crystal  symmetry  system  experiment  theory  V/N [A^3/atom]
Ti4AlC2O  P-6m2  -  -  PBEsol  11.6
monoclinic Cd$_{3}$Sn$_{2}$Se$_{2}$Te$_{3}$  C2/m  biaxial ε$_{∥}$ = +0.75%, (001) plane  -  r2SCAN  28.1
orthorhombic InGa$_{3}$Al$_{2}$N$_{6}$  C222  biaxial ε$_{∥}$ = -1%, (001) plane  -  PBEsol  11.6
tetragonal Pb$_{2}$CoO$_{2}$Cl$_{2}$  I4/mmm  -  -  rev-vdW-DF2  18.1
hexagonal Zr$_{5}$MnSb$_{3}$  P6$_{3}$/mcm  ferromagnetic order  -  r2SCAN  21.1
orthorhombic-II hafnium(IV) oxide  -  -  HfO2 (P21/c): volume = 11.53 Å³/atom (diffraction)  BEEF-vdW  10.1
monoclinic C$_{6}$H$_{4}$ClNO  P2$_{1}$  biaxial ε$_{∥}$ = -2%, (100) plane  -  r²SCAN+D4  11.3
rhombohedral VWTi$_{2}$C$_{4}$  R$\bar{3}$m  -  -  PBEsol  9.7